First-principles data

GGA-PBEsol predicts that PbLi2GeTe4 (space group I-42m, #121) has an atomic volume of 28.5 Å^3/atom.
r²SCAN gives AlCu4Mg (space group F-43m, #216) a formation energy of -0.13 eV per atom.
HSE predicts that NiVSi (space group P63/mmc, #194) has an atomic volume of 11.7 Å^3/atom.
AM05 predicts that AgBaSi (space group P63/mmc, #194) has a N(E) within ~0.2 eV of EF of 0.792 states/eV per atom.
GGA-PBEsol predicts that Rh2IrCu3 (space group Amm2) has an atomic volume of 12.7 Å^3/atom.
PET-OMat-S (machine-learned potential) gives GaAl2Zn6V3 (space group C2/m, #12) an atomic volume of 14.2 Å^3/atom.
WC predicts that Al3PtBa (space group I4mm, #107) has a N(E) within ~0.2 eV of EF of 0.538 states/eV per atom.
HSE06+D3(BJ) predicts that Bi2Se2Te (space group Cm, #8) has a computed band gap of 0.51 eV. Experiment gives Bi2Se2Te (alloy, R-3m) a band gap of 0.25 eV (ARPES at 10-80 K).
HSE gives CuAgZn2 (space group Fm-3m) (on the lattice of PdAgZn2) a computed band gap of 0.00 eV.
r²SCAN gives Ca4AsBiO (space group I4mm, #107) a hole effective mass (harmonic mean over directions) of 0.305 mₑ.
GGA-PBEsol predicts that PbZnAg2Te4 (space group I-4, #82) has a lowest zone-center optical phonon frequency (negative if imaginary) of 31.01 1/cm.
MACE-MPA-0 (machine-learned potential) gives Al6Si5 (space group R-3c, #167) (-2.4% biaxial strain parallel to (0001), zero out-of-plane strain) (remark: without LO-TO splitting) a highest Γ-point phonon frequency of 417 1/cm.